Calculated properties

Q: What does GW (G0W0 from r²SCAN) give for Na3BiS4 [I-42m, No. 121]?
A: The calculated bandgap energy is 3.2 eV.

Task: estimate the HISS result for TaAu [P4/mmm].
Answer: calculated bandgap energy 0.0 eV

Task: estimate the HSE06 result for Ga2AlN3 [I-4m2, No. 119].
Answer: calculated bandgap energy 3.8 eV
As measured, Ga2AlN3 (alloy, P63mc) has a band gap of 4.09 eV (film, photoluminescence peak).

Q: What does evGW0@r²SCAN give for Sc2InGaN4 [P3m1, No. 156] (uniaxial [0001] strain of -0.8%)?
A: The calculated bandgap energy is 2.6 eV.

Q: What does SCAN give for NiCuAl2 [P4/mmm, No. 123]?
A: The calculated bandgap energy is 0.0 eV.

Q: What does HISS give for PtRh3 [P4/mmm]?
A: The calculated bandgap energy is 0.0 eV.

Task: estimate the PBEsol result for Nb2WMo [Cmm2, No. 35].
Answer: calculated bandgap energy 0.0 eV

Q: What does HSE06 give for infinite-layer CaCuO2 ((100) biaxial strain, ε = +1%)?
A: The calculated bandgap energy is 0.0 eV.
As measured, unstrained CaCuO2 (P4/mmm) has a band gap of 1.5 eV.

Task: estimate the DSH result for Sr4Br3Cl5 [Pm, No. 6] (+1.8% [100]/[010] shear strain).
Answer: calculated bandgap energy 8.0 eV

Q: What does HSE06 give for Ti2IrSi3 [P4/mmm] (on the lattice of Ru2IrSi3)?
A: The calculated bandgap energy is 0.0 eV.

Q: What does HSE06 give for Tl2PdHgBr6 [C2/m, No. 12] (cell parameters taken from Tl2PdHgCl6)?
A: The calculated bandgap energy is 2.0 eV.

Task: estimate the HSE06@PBE result for LISe (LiInSe2) [I41/amd, No. 141].
Answer: calculated bandgap energy 1.0 eV
As measured, LiInSe2 (Pna21) has a band gap of 2.85 eV.